First-principles data

orthorhombic AgCuGa$_{2}$Se$_{4}$ (Amm2) by PBEsol+D3(BJ) => volume 23 Å³/atom
monoclinic Rh$_{3}$Pt$_{7}$ (C2/m) by PET-MAD-S 1.6 (machine-learned potential) => volume 15 Å³/atom
trigonal Au$_{5}$CuSn$_{6}$ (P$\bar{3}$1m) by PBEsol => volume 22 Å³/atom
hexagonal Sr$_{6}$RhGa$_{2}$ (P$\bar{6}$2m) by PET-OMAD-S (machine-learned potential) => volume 33 Å³/atom
orthorhombic Hf$_{3}$ZrN$_{4}$O$_{2}$ (Amm2) by r2SCAN => volume 17 Å³/atom
orthorhombic InAl$_{4}$As$_{3}$Sb$_{2}$ (Imm2) by r2SCAN => volume 27 Å³/atom
CoGa2 (Cmcm) by r2SCAN => volume 13 Å³/atom
orthorhombic Cu$_{2}$AsSe$_{2}$S (Cmc2$_{1}$) by PET-OMat-S (machine-learned potential) => volume 23 Å³/atom
monoclinic Mg$_{2}$Ni$_{10}$AsP$_{3}$ (C2) by r2SCAN => volume 12 Å³/atom
triclinic Pd$_{8}$Ni$_{3}$Pt (P1) by SevenNet-l3i5 (machine-learned potential) => volume 14 Å³/atom
monoclinic InGa$_{4}$Al (C2/m) by PBEsol => volume 19 Å³/atom
hexagonal CoNiGe (P$\bar{6}$2m) by PET-OMat-S (machine-learned potential) => volume 12 Å³/atom
KRb3Te2Br8I4 (Pm) by PET-OMAD-S+D3(BJ) (machine-learned potential) => volume 34 Å³/atom
rhombohedral KInI$_{3}$ (R3) by r2SCAN => volume 45 Å³/atom
tetragonal Al$_{2}$PAs (I$\bar{4}$2d) by HSE06 => volume 22 Å³/atom
orthorhombic bismuth selenoiodide (BiSeI) (Pnma) by PBEsol => volume 32 Å³/atom [experimental value: volume = 32.34 Å³/atom (293 K, diffraction)]